| compound | symmetry | case | measured | theory | remark | result |
|---|---|---|---|---|---|---|
| TaBiV2O10 | Pm | at a pressure of 4 GPa | - | DFT-PBE | - | longest distance from Bi to its first shell of neighbours 2.299 Å; change in volume -3.224 % |
| CoNiSi4 | P4/mmm | (001) biaxial strain, ε = +3% | - | DFT-PBEsol | - | strain normal to the (001) plane -3.004 % |
| Co2Ni2Si7Ge | Fmm2 | - | - | DFT-PBE | - | formation energy -0.39 eV/atom |
| GaAl4As4Sb | R3m | - | - | MACE-MPA-0 (machine-learned potential) | without LO-TO splitting | highest zone-center phonon 339 cm-1 |
| SnWO5 | Pm | -2.4% [001] uniaxial strain | - | DFT-PBEsol | doubtful | hole mass (harmonic mean over directions) 2.040 m_e |
| TiNb3Al2C2 | P3m1 | (0001) biaxial strain, ε = +2.4% | - | DFT-PBEsol | - | lattice constant a 3.143 Å; lattice constant c 13.60 Å; density 5.776 g/cm³; mean distance to the nearest neighbour 2.337 Å; shortest distance from Nb to its first shell of neighbours 2.174 Å; longest distance from Nb to its first shell of neighbours 2.194 Å |
| Cs2HgGeBr6 | P4/mmm | (001) biaxial strain, ε = -2% | - | DFT-PBEsol | - | lattice constant a 5.375 Å; lattice constant c 22.53 Å; density 5.196 g/cm³; mean distance to the nearest neighbour 2.913 Å; shortest distance from Hg to its first shell of neighbours 2.692 Å; longest distance from Hg to its first shell of neighbours 3.027 Å |
| rock-salt AgCl | - | -3% biaxial strain in (111), no Poisson relaxation | - | GFN1-xTB (tight binding) | - | energy relative to the unstrained cell 16.91 meV/atom; mean in-plane stress, positive in tension -4.461 GPa |
| FeCoNi2 | F-43m | - | - | rSCAN | - | magnetic moment 1.48 μB/atom |
| GaB3P4 | Imm2 | at a pressure of 3 GPa | - | r2SCAN+rVV10 | - | density of states within about 0.2 eV of the Fermi level 0.039 states/eV per atom |
| HfZr4N5 | R-3m | (0001) biaxial strain, ε = +2% | - | DFT-PBE | - | calculated band gap 0.00 eV |
| CdZnSSe | R3m | - | - | DFT-PBE | - | volume 24.8 Å³/atom |
| GeSi5 | Imm2 | +3% [001] uniaxial strain | - | DFT-PBEsol | - | lowest optical phonon at the zone centre (negative if imaginary) 113.2 cm⁻¹ |
| wurtzite ZnTe | - | - | ZnTe (F-43m): bulk modulus 50.9 GPa | DFT-PBEsol | - | bulk modulus 50 GPa |
| PtNiSi2 | Pm | - | - | PET-OMat-S (machine-learned potential) | - | formation energy -0.56 eV/atom |
| Fe3GaO | Pm-3m | - | - | DFT-r2SCAN | - | magnetic moment 1.34 μB/atom |
| TiW | Pm-3m | +1.2% [111] uniaxial strain | - | DFT-r2SCAN | without LO-TO splitting | highest zone-center phonon 248 cm-1 |
| Ta | I4/mmm | - | Ta (P-421m): volume 18.41 Å³/atom (diffraction) | DFT-PBE | - | volume 18.6 Å³/atom |
| ZrHf3O8 | Cmmm | - | - | HSE03 | - | calculated smallest direct gap 5.302 eV |
| clausthalite (PbSe) | - | - | Poisson's ratio 0.28, longitudinal speed of sound 3200 m/s, or 3.2 km/s (300 K, ultrasonic pulse-echo), transverse speed of sound 1750 m/s (300 K, ultrasonic pulse-echo), Debye temperature 138 K (cubic, single crystal) | DFT-PBEsol | - | Poisson's ratio (Hill average) 0.268; longitudinal speed of sound in a polycrystal 3.388 km/s; transverse speed of sound in a polycrystal 1.909 km/s; elastic Debye temperature 207.4 K |
| ScMnCo | Imma | - | - | DFT-PBEsol | not the ground state | lowest optical phonon at the zone centre (negative if imaginary) 138.8 cm⁻¹ |
| TiSn2Se6 | - | isolated sheet, uniaxial ε = -1.5% along the shortest lattice translation | - | DFT-HSE06 | doubtful: the result may owe much to the strain of another method's geometry | calculated smallest direct gap 1.033 eV |
| SnZrTiS6 | - | isolated sheet | - | DFT-HSE06 | - | ionization potential 7.03 eV |
| Fe2Co3Pt3 | P-4m2 | (001) biaxial strain, ε = +0.8% | - | CHGNet 0.3.0 (machine-learned potential) | - | volume 13.0 Å³/atom |
| cristobalite-type GeO2 | P41212 | - | GeO2 (rutile, P42/mnm): band gap 4.68 eV | RPBE | - | calculated band gap 2.88 eV |
| SrAl2Ge2 | P-3m1 | with the lattice vectors of CaAl2Ge2 | - | DFT-PBEsol | - | mean distance to the nearest neighbour 2.631 Å; mean distance from the Sr site to its 6 nearest neighbours 3.045 Å |
| NiCu2Zn | P4/mmm | - | volume 12.01 Å³/atom (diffraction) | PW91 | - | volume 12.1 Å³/atom |
| SiO2 | Pna21 | +3% biaxial strain in the (001) plane | - | DFT-PBE | - | energy relative to the unstrained cell 4.278 meV/atom; mean in-plane stress, positive in tension 1.589 GPa |
| KCu2VSe4 | Ama2 | -3% biaxial strain in (100), no Poisson relaxation | - | DFT-PBEsol | doubtful | hole mass (harmonic mean over directions) 0.860 m_e |
| CaZrPd4Bi2 | R-3m | - | - | WC | - | density of states within about 0.2 eV of the Fermi level 0.253 states/eV per atom |
| GeSb2Se4 | I-4m2 | at a pressure of 2 GPa | - | DFT (LDA) | - | calculated band gap 0.00 eV |
| wurtzite CdS | P63mc | - | CdS (F-43m): highest zone-centre phonon 246 cm⁻¹ (film, 4.1 nm, 100 K, in situ resonant Raman) | DFT-PBEsol | without LO-TO splitting | highest zone-center phonon 297 cm-1 |